NbWS3Se (#156) | optB88-vdW | near-Fermi-level density of states (DOS, window half-width ≈ 0.2 eV): 0.458 states/eV per atom
ordered Hf0.5Zr0.5S2 (#14) | PBEsol | energy per atom referenced to the P-4m2 structure: -99.82 meV atom⁻¹
LiSnS3 (P4mm) | MACE-MPA-0 (machine-learned potential) | lowest zone-center optical phonon frequency (negative if imaginary): -90.07 1/cm
SrRuO3 (SRO) (#62), +2.4% equibiaxial strain in (100) | PET-OMat-S (machine-learned potential) | volume: 12.7 Å³ per atom; vs measured: unstrained SrRuO3 (Pnma): volume 12.08 Å³/atom (diffraction)
calcite-type gallium borate (#167), -1.2% equibiaxial strain in (0001) | PBEsol | E_strain: 4.220 meV atom⁻¹ | direction-averaged in-plane stress σip (positive for tension): -6.227 GPa
ordered Hf0.5Zr0.5GeO4 (#82), +0.75% equibiaxial strain in (001) | PBEsol | calculated smallest direct gap: 4.041 eV
CrTi3ZrN5 (I4mm), -2.4% biaxial strain in the (001) plane | HSE06 | highest spin magnetic moment among all atomic sites: 2.140 μ_B
AlN (aluminum nitride) (#194) | revTPSS | lowest zone-center optical phonon frequency (negative if imaginary): 192.6 1/cm
A15 trivanadium silicide, +1% biaxial strain in (111), no Poisson relaxation | PBEsol | near-Fermi-level density of states (DOS, window half-width ≈ 0.2 eV): 1.525 states/eV per atom | E_strain: 3.556 meV atom⁻¹ | direction-averaged in-plane stress σip (positive for tension): 4.369 GPa
Hf2ZrMoN4 (P3m1), +1.6% uniaxial strain along [11-20] | PBEsol | a-axis lattice constant: 3.049 Å | c-axis lattice parameter: 11.30 Å | mass density: 10.86 g/cm³ | average nearest-neighbour interatomic distance: 2.235 Å | shortest center-to-vertex distance in the N coordination polyhedron: 2.204 Å | largest N–ligand distance in the first coordination shell: 2.341 Å
Ba2TiPbO6 (#38), -0.75% equibiaxial strain in (001) | r²SCAN | calculated electronic band gap: 1.03 eV
NaLaSn2O6 (#38) | PBE | calculated smallest direct gap: 1.413 eV
ZnNi2O4 spinel, +2% biaxial strain in (111), no Poisson relaxation | PBEsol | average nearest-neighbour interatomic distance: 1.958 Å | shortest center-to-vertex distance in the Zn coordination polyhedron: 1.981 Å | largest Zn–ligand distance in the first coordination shell: 1.997 Å
Ba4Co6SeO16 (Fmm2) | PBE+U | a-axis lattice constant: 14.09 Å | unit cell dimension b: 14.09 Å | c-axis lattice parameter: 9.979 Å
Li2Fe2PAs (P4mm), -1.5% uniaxial strain along [001] | LDA | calculated electronic band gap: 0.00 eV
NaTl-type LiZn (#227) | MACE-MPA-0 (machine-learned potential) | volume: 14.7 Å³ per atom; vs measured: volume 15.14 Å³/atom (diffraction)
Mn2STe (R-3m), on the lattice of Cd2STe | PBE | calculated electronic band gap: 0.00 eV
perovskite-type rubidium niobate (#38), +2.4% strain applied along the [001] axis | rev-vdW-DF2 | E_strain: 2.506 meV atom⁻¹ | tension-positive uniaxial stress: 2.308 GPa
ordered ZrMoTe1.5Se2.5, free-standing 2D crystal | PET-OMat-S (machine-learned potential) | formation energy: -0.67 eV/atom
NaBaZrBiO6 (#216), +2.4% equibiaxial strain in (001) | LDA | volume: 14.6 Å³ per atom
MnS2 (manganese disulfide) (#58), uniaxial [100] strain of +1.5%, laterally clamped | PBEsol | highest spin magnetic moment among all atomic sites: 1.084 μ_B | E_strain: 2.716 meV atom⁻¹ | tension-positive uniaxial stress: 4.330 GPa; vs measured: unstrained MnS2 (Pa-3): ordered moment 5 μB (for Mn, 4.2 K)
anatase HfO2 (I41/amd), +0.5% biaxial strain in the (001) plane | LDA | calculated smallest direct gap: 4.634 eV; vs measured: unstrained HfO2 (phase not stated): smallest direct gap 5.9 eV
ordered Hf0.8Ti0.2O2 (#12) | MACE-MPA-0 (machine-learned potential) | lowest zone-center optical phonon frequency (negative if imaginary): -145.7 1/cm
L12 Ni3Fe | MACE-MPA-0 (machine-learned potential) | lowest zone-center optical phonon frequency (negative if imaginary): 194.8 1/cm